First-principles data

MnFe$_2$Ge (P2$_1$/m) by r2SCAN => magnetic moment 2.15 μB per atom; vs experiment: MnFe2Ge (alloy, P63/mmc): saturation moment per atom 1.375 μB (saturation magnetization)
NiSmGe (Pnma), no spin by r2SCAN => density 8.45 g/cm³, states at Fermi level 0.722 per eV per atom
W$_2$O$_{11}$P$_2$ (P4$_2$/m) by HSE06 => calculated band gap 4.18 eV
Sc$_6$K$_2$S$_9$ (P-31m) by r2SCAN => magnetic moment 0.00 μB per atom
HgTiS2 (R-3m), (0001) surface by r2SCAN => surface energy 0.09 J/m²
PtMg$_5$Ca$_{18}$O$_{24}$ (P-1) by r2SCAN, harmonic => lowest optical phonon at Γ (negative if imaginary) by r2SCAN 86 cm⁻¹, highest phonon at Γ without the LO shift by r2SCAN 566 cm⁻¹, lowest phonon among the waves that double the cell (negative if imaginary) by r2SCAN 68 cm⁻¹, most imaginary phonon (negative, or 0 if there is none) by r2SCAN 0 cm⁻¹, top of the phonon spectrum by r2SCAN 609 cm⁻¹, mean phonon frequency by r2SCAN 304 cm⁻¹
RuNbSb half-Heusler by the study of doping limits (r2SCAN, against HSE06's band edges) => p-type doping limit above the valence-band top -0.10 eV, n-type doping limit below the conduction-band bottom -0.40 eV
Ca$_{24}$PdSn$_3$O$_{32}$ (P4mm), (1 1 0) slab by r2SCAN => surface energy 1.44 J/m²
Ba2Ge (Fm-3m) by r2SCAN => magnetic moment 0.00 μB per atom
Zn$_4$Rh$_3$ (R-3) by r2SCAN => shear modulus 67 GPa, Young's modulus 179 GPa
Ta$_4$SeS (P4mm) by r2SCAN+rVV10 => shear modulus 60 GPa, Young's modulus 148 GPa
Be3Se2S (Cmc21) by r2SCAN+rVV10 => magnetic moment 0.00 μB per atom